Computed values

With mBEEF, we obtain for rhombohedral KN3 (potassium azide) (#166) an electron band mass of 0.98 m_e.

As measured, LiBeAs (P4/nmm) has a volume of 14.57 Å³/atom (diffraction). With PET-OMat-S (machine-learned potential), we obtain for hexagonal LiBeAs (#194) an atomic volume of 16 Å³ per atom.

Calculations on orthorhombic Ba2CoIr3As4 (#21) with r²SCAN yield a mean density of states in a window of roughly ±0.4 eV centred on EF of 0.496 states/eV per atom, a spin polarisation of the electronic states near the Fermi level of 11.63 %, a highest Γ-point phonon frequency of the simulation cell of 254.6 cm^-1, a maximum site-projected spin moment of 1.109 μB and a mixing enthalpy with respect to I4/mmm BaIr2As2 and I4/mmm BaCo2As2 of -9.076 meV/atom.

With GGA-PBEsol, we obtain for tetragonal HfZrZnIn (#139) an enthalpy of formation of -0.3 eV/atom.

Calculations on monoclinic Mg4TaNbN6 (#5) with GGA-PBEsol yield an atomic volume of 12 Å³ per atom.

Calculations on tetragonal TiPtCuZn (#119) with GGA-PBEsol yield a mean density of states in a window of roughly ±0.2 eV centred on EF of 0.747 states/eV per atom, an avg. Fermi velocity vF of 3.144 10⁵ m/s, a G_Hill of 35.46 GPa, a Hill-averaged Young's modulus of 99.72 GPa, a Drude plasma energy ħω_p averaged over directions of 3.944 eV and a ρ0λ averaged over transport directions of 10.77 10⁻¹⁶ Ω m².

Calculations on tetragonal Al8Ge (#139) with rSCAN yield a mean density of states in a window of roughly ±0.2 eV centred on EF of 0.377 states/eV per atom.

Calculations on tetragonal AuAlS2 (#122) with TASK yield a calculated minimum direct band gap of 2.025 eV.

With AM05, we obtain for Na2TlNbO4 (I-42m) (remark: without LO-TO splitting) an ω_max(Γ) of 791 cm^-1.

Calculations on cubic HfZrMo4 (#216) with GGA-PBEsol yield an atomic volume of 18 Å³ per atom.

Calculations on cubic Sr3GeO5 (#215) with HSE yield a calculated minimum direct band gap of 3.857 eV.

Calculations on RuAg4 (R-3m) with rMS-RPBEl yield a mean density of states in a window of roughly ±0.2 eV centred on EF of 0.560 states/eV per atom, a spin polarisation of the electronic states near the Fermi level of -21.09 % and a maximum site-projected spin moment of 1.166 μB.

Calculations on hexagonal Au3Ag2In (#187) with rev-vdW-DF2 yield an atomic volume of 18 Å³ per atom.

In the lab, NaO3 (Imm2) at ambient pressure shows a volume of 13.33 Å³/atom (diffraction). Calculations on monoclinic NaO3 (sodium ozonide) (#4) (pressure: 10 GPa) with HSE (remark: doubtful: the cells may differ in a second way, such as a distortion that only some of them made, so their differences needn't come from the stated change) yield an atomic volume of 10 Å³ per atom.

With GFN1-xTB (tight binding), we obtain for cubic W (tungsten) (#223) (biaxial ε∥ = +1.2%, (110) plane) a frequency of the lowest Γ-point optical mode (negative values denote imaginary frequencies) of 33.52 cm^-1.

With rVV10, we obtain for rhombohedral In3AlAs3Bi (#160) (remark: doubtful: it includes the strain energy of another functional's geometry) an enthalpy of formation of -0.1 eV/atom.

With PBE0, we obtain for orthorhombic Li2SOH2 (#31) an atomic volume of 11 Å³ per atom.

With r2SCAN+D3(BJ), we obtain for trigonal AlNH2 (#156) (in the GaNH2 lattice) a nearest-neighbor distance averaged over all atoms of 1.319 Å and an Al-site bond distance averaged over the first neighbor shell of 1.608 Å.

Measurements on LaCd (Pm-3m) find a volume of 29.66 Å³/atom (diffraction). With HSE, we obtain for CsCl-type LaCd (#221) an atomic volume of 31 Å³ per atom.

With r²SCAN, we obtain for LiNbO3-type zinc metatitanate ([0001] axis strained uniaxially by -3%) a ΔE vs. the undeformed cell of 6.263 meV/atom and a tension-positive uniaxial stress of -6.513 GPa.

Calculations on MgScCu4 (F-43m) (-1% uniaxial strain along [111]) with OFR2 yield an atomic volume of 14 Å³ per atom.

Calculations on hexagonal FrYTe2 (#194) (in the FrScTe2 lattice) with r2SCAN+SOC yield a calculated minimum direct band gap of 1.626 eV.

With PET-MAD-S 1.6 (machine-learned potential), we obtain for MgBiS2I (C2/m) a bulk modulus B of 35 GPa.

With PET-MAD-S 1.6 (machine-learned potential), we obtain for MgZn4Te4S (I-4) a frequency of the lowest Γ-point optical mode (negative values denote imaginary frequencies) of 65.18 cm^-1.

With GGA-PBEsol, we obtain for rhombohedral In2Al2P3As (#160) ([0001] axis strained uniaxially by +1%) (remark: doubtful) an εs of 13.

Experimentally, Al0.75Ga0.25N (alloy, wurtzite, P63mc) has a band gap of 5.25 eV (film, 300 K, deep-UV photoluminescence). With vdW-DF3-opt1, we obtain for rhombohedral GaAl3N4 (#160) (pressure: 8 GPa) a calculated minimum direct band gap of 3.330 eV.

Calculations on SnCuP (P-62m) with GGA-PBEsol yield an enthalpy of formation of 0.1 eV/atom.

Calculations on monoclinic ZrTa5Al3C3 (#8) with r²SCAN yield an enthalpy of formation of -0.6 eV/atom.

Calculations on orthorhombic IrGaS (#31) with MACE-MPA-0 (machine-learned potential) yield a frequency of the lowest Γ-point optical mode (negative values denote imaginary frequencies) of 77.99 cm^-1.

Calculations on monoclinic Cd3Zn2Se3STe (#8) ([010] axis strained uniaxially by +2%) with HSE yield a calculated minimum direct band gap of 1.421 eV, a ΔE vs. the undeformed cell of 1.812 meV/atom and a tension-positive uniaxial stress of 1.076 GPa.

Calculations on hexagonal Ti2Zn (#189) with HSE (remark: doubtful: it relaxed to a cell whose proportions differ from the given one's by over 8%) yield a calculated energy gap of 0.0 eV.

Calculations on tetragonal Ir2ZnAl (#139) with HISS yield a mean density of states in a window of roughly ±0.4 eV centred on EF of 0.182 states/eV per atom.